Sc3In2GaN6 (scandium indium gallium nitride) [C2/m, monoclinic], (010) slab, 9.6 Å film; DFT (r2SCAN); surface formation energy 2.11 J/m^2
Hf2Zr2SeS3Te4, sheet; DFT (r2SCAN); ionisation energy 5.08 eV
(110) ordered Zr0.5Ti0.5S surface [P4mm, tetragonal], 7.4 Å film; DFT (PBEsol); surface formation energy 0.71 J/m^2
(11-20) Al4N3P surface [P3m1, trigonal], 6.5 Å film; DFT (r2SCAN); electron affinity (EA) 3.13 eV
Y-Pt-Pd-Bi compound Y2PtPdBi2 [R3m, rhombohedral]; PET-MAD-S 1.6 (machine-learned potential); ΔH_f -1.13 eV/atom
CdMnTe2 [Cm]; DFT (PBEsol); maximum spin magnetic moment on a single atom 4.101 Bohr magnetons
In3Al2P3As2 [R3m, rhombohedral]; WC; theoretical band-gap energy 0.53 eV
HfZr2S5Se [P3m1, trigonal], arsenic-on-selenium substitution, 1 in 4; vdW-DF-C09 (remark: doubtful: it includes the strain energy of another functional's geometry); substitutional energy 2.05 eV
HfSn2Se6 (hafnium tin selenide) [C2/m, monoclinic], sheet, 1 layer; DFT (PBE); ionisation energy 5.92 eV
Ga10P8SbAs [Pm, monoclinic]; DFT (PBE); avg. distance from As to its 4 NNs 2.451 Å; avg. distance from Sb to its 4 NNs 2.574 Å
CsIO3 (cesium iodate) [R3m, rhombohedral]; DFT (r2SCAN); lattice constant a 6.631 Å; cell parameter along the c axis 8.115 Å [experiment: a = 6.605 Å]
Y2GaAlN4 (yttrium gallium aluminum nitride) [P2/m, monoclinic]; DFT (PBEsol); lattice constant a 5.425 Å; cell parameter along the b axis 3.236 Å; cell parameter along the c axis 5.606 Å